- HfPtSi [Pnma]: PBEsol volume 15.7 A^3/atom; vs expt.: volume = 15.91 Å³/atom (diffraction)
- tetragonal HfZrN₂ [P4/mmm]: PET-OMAD-S (machine-learned potential) volume 11.6 A^3/atom
- tetragonal In₃As₂Sb [I4̄m2]: SevenNet-l3i5 (machine-learned potential) volume 31.9 A^3/atom
- rocksalt titanium nitride [Fm3̄m], biaxial ε_∥ = +2%, (110) plane: GFN1-xTB (tight binding) volume 9.4 A^3/atom; vs expt.: unstrained TiN (Fm-3m): volume = 9.51 Å³/atom (diffraction)
- Cd2AsBr [R3m]: PET-OMat-S (machine-learned potential) volume 33.1 A^3/atom
- Mo4SSe7 [Pm], -2% uniaxial strain along [100]: rVV10 volume 20.8 A^3/atom
- monoclinic Cs₂Cu₂Cl₃Br₃ [Cm], +0.8% uniaxial strain parallel to [010]: PBEsol volume 28.2 A^3/atom
- Ge3SnC4 [P3m1]: rev-vdW-DF2 volume 16.7 A^3/atom
- tetragonal GeIn₂S₂Te₂ [I4̄m2]: PET-OMAD-S (machine-learned potential) volume 25.8 A^3/atom
- trigonal potassium hexafluorostannate [P3̄m1]: CHGNet 0.3.0 (machine-learned potential) volume 16.8 A^3/atom
- RbLiTa2O6 [R32], at 10 GPa: PBEsol volume 11.6 A^3/atom
- L12 Fe₃Ni, P = 3 GPa: PET-OMat-S (machine-learned potential) volume 10.2 A^3/atom
- rhombohedral Mg₂TiGeO₆ [R3]: rigid-ion Morse (force field) volume 10.2 A^3/atom
- hexagonal Lu₂Sc₂Ge₃ [P6̄m2], P = 6 GPa: PBEsol volume 23.1 A^3/atom
- cubic Li₂AgBi [Fm3̄m]: r2SCAN volume 18.8 A^3/atom; vs expt.: Li2AgBi (F-43m): volume = 19.10 Å³/atom (diffraction)
- tetragonal MgSnO₂ [P4/nmm]: MACE-MPA-0+D3(BJ) (machine-learned potential) volume 14.5 A^3/atom